Calculations on BaPSe3 (P21/c) (under uniaxial strain of +1.6% in the [001] direction) with PBE yield a volume of 30.2 Å^3/atom. In experiments on unstrained BaPSe3 (P21/c), the volume is 28.68 Å³/atom (diffraction).